First-principles data

As measured, P (Cmce) has an optical gap of 1.15 eV (nanostructure, 2 layers, 77 K, polarised reflectance). According to HSE06+D3(BJ), an atomically thin sheet of P (space group P-3m1, #164) (2 layers) has a calculated band gap of 1.91 eV.
According to DFT (r2SCAN), a neutral F interstitial in Si9C (space group I-4) (30-atom cell) has a largest shift of a host atom of 0.559 Å.
At the PBEsol+DMFT level, the Se_Te defect (site 3 of 3) in Mo2V2S5Te3 (space group Cm, #8) (1 in 6) shows a largest lasting moment of a d shell in the paramagnet of 0.392 μB and a largest instantaneous moment of a d shell of 1.898 μB.
At the DFT (LDA) level, a (110)-oriented surface of tin cobalt germanide (SnCoGe) (space group F-43m, #216) (18.7 Å film) shows a work function of 4.80 eV.
At the DFT (r2SCAN) level, a neutral As-on-Si antisite (site 1 of 2) in Y8Si5As (space group I-4) (28-atom cell) shows a mean outward shift of the defect site's first shell of neighbours of 0.016 Å and a largest shift of a host atom of 0.024 Å.
According to DFT (LDA), the W_Mo defect in a sheet of copper molybdenum selenide (Cu2MoSe4) (1 in 4) has an electron affinity of 4.49 eV.
According to DFT-PBEsol, a neutral vanadium-on-Zr antisite defect in Zr-V-Pt compound Zr2V3Pt (space group P6_3/mmc, #194) (36-atom cell) has a density of states within about 0.4 eV of the Fermi level of 1.023 states/eV per atom.
According to vdW-DF-C09, the Li_Mg defect (next to 2 Ir, 5 La, 4 Mg and 1 Rh) in Mg-La-Ir-Rh compound Mg4La2IrRh (space group Amm2, #38) (1 in 12) has a density of states within about 0.4 eV of the Fermi level of 0.660 states/eV per atom.
According to DFT (r2SCAN), NaLi2AgIn2Ga2S8 (space group C2, #5) has a formation energy of -1.00 eV/atom.
At the hybrid DFT (HSE06) level, a (10-10)-oriented surface of Zr3Ti3Ge2Si (space group P-62m, #189) (6.1 Å film) shows a density of states within about 0.2 eV of the Fermi level of 0.848 states/eV per atom.
At the DFT-PBEsol level, Y2VAsO8 (space group I-4m2, #119) shows a mean electronic relative permittivity of 3.970, a long-wavelength refractive index (mean over directions) of 1.993 and a birefringence (extraordinary less ordinary index) of 0.182.
At the PET-OMAD-S (machine-learned potential) level, the Zr-Au-In compound Zr3Au2In (space group P4/mmm, #123) (remark: without LO-TO splitting) shows a highest zone-center phonon frequency of 185 cm-1.
According to DFT (LDA), strontium aluminum telluride (SrAl2Te4) (space group P4/nbm, #125) (remark: doubtful: it includes the strain energy of another functional's geometry) has a formation energy of -0.85 eV/atom.
Measurements on bulk Ti2AlN (MAX phase, P63/mmc) find a band gap of 0 eV (a metal, no gap). At the hybrid DFT (HSE06) level, a (10-10)-oriented surface of titanium aluminum nitride (Ti2AlN) (space group P6_3/mmc, #194) (12.8 Å film) shows a calculated band gap of 0.00 eV.
At the PET-OMat-S (machine-learned potential) level, magnesium scandium tin silicide (Mg2Sc4Sn3Si) (space group Amm2, #38) shows a transverse speed of sound in a polycrystal of 2.997 km/s and an elastic Debye temperature of 351.9 K.
At the hybrid DFT (HSE06) level, the Cl_Te defect (next to 2 Hg and 2 Zn) in Hg2Zn2SeTe3 (space group P-4m2, #115) (1 in 12) (remark: doubtful: it includes the strain energy of another functional's geometry) shows a substitution energy of 0.37 eV.
At the DFT (LDA) level, the (100) surface of SrSbO2Cl (space group Cmcm) (11.3 Å film) shows a surface energy of 1.12 J/m2.
At the r2SCAN+rVV10+SOC level, yttrium indium tin carbide (Y4InSnC2) (space group P-6m2, #187) shows a density of states within about 0.4 eV of the Fermi level of 0.454 states/eV per atom.
According to hybrid DFT (HSE06), the V_Hf× defect in Hf-Co-Al compound Hf2CoAl3 (space group P6_3/mmc, #194) (36-atom cell) has a density of states within about 0.4 eV of the Fermi level of 0.431 states/eV per atom, a spin polarisation near the Fermi level of 13.40 % and a largest spin moment on one atom of 1.731 μB.
According to rMS-RPBEl, the Sn_Ta defect in monoclinic LaTaO4 (1 in 4) (remark: doubtful: it includes the strain energy of another functional's geometry) has a substitution energy of 6.63 eV.
At the v2-sregTM level, spinel SnGe2N4 shows a hole mass (harmonic mean over directions) of 0.897 m_e.
At the DFT (r2SCAN) level, the V_Sr× defect in strontium lanthanum iron oxide (Sr3LaFe4O12) (space group Im-3m, #229) (40-atom cell) (remark: doubtful) shows a spin polarisation near the Fermi level of 6.93 % and a net spin moment of the cell of 31.26 μB.
At the PET-OMat-S (machine-learned potential) level, a neutral As vacancy in Ta3B2As (space group P63/mmc) (36-atom cell, from the pure elements) shows a formation energy of 2.30 eV.
At the SevenNet-0 (machine-learned potential) level, the Ca-Zn compound Ca3Zn11 (space group Immm, #71) shows a shear modulus (Hill average) of 13.44 GPa, a Young's modulus (Hill average) of 37.07 GPa, a Poisson's ratio (Hill average) of 0.379, a longitudinal speed of sound in a polycrystal of 3.628 km/s, a transverse speed of sound in a polycrystal of 1.599 km/s and an elastic Debye temperature of 201.6 K.